TiFe (Pm-3m)
functional: hybrid DFT (HSE06)
magnetization M: 0.32 μB per atom

wolframite-type MgMoO4 (P2/c)
functional: B3LYP
static dielectric constant ε$_0$: 15.4
expt.: MgMoO4 (C2/m): static permittivity = 7 (polycrystal, microwave measurement)

brannerite-type magnesium metavanadate
functional: HSE06+D3
calculated bandgap: 4.31 eV

rock salt cerium nitride
functional: HSE06+D3
calculated bandgap: 0.00 eV
expt.: band gap = 0 eV (a metal, no gap)

half-Heusler CoHfSb (#216)
functional: r2SCANh
enthalpy of formation: -0.66 eV atom⁻¹

PrNi (Cmcm)
functional: B3LYP
volume: 23.3 Å³ per atom
expt.: volume = 22.06 Å³/atom (diffraction)

monoclinic BaAl$_4$Se$_7$ (barium aluminum selenide) (#7)
functional: DFT (PBEsol)
volume: 25.9 Å³ per atom
expt.: volume = 25.32 Å³/atom (93 K, diffraction)

cubic cesium hexabromostannate
functional: r2SCAN+D4
enthalpy of formation: -1.45 eV atom⁻¹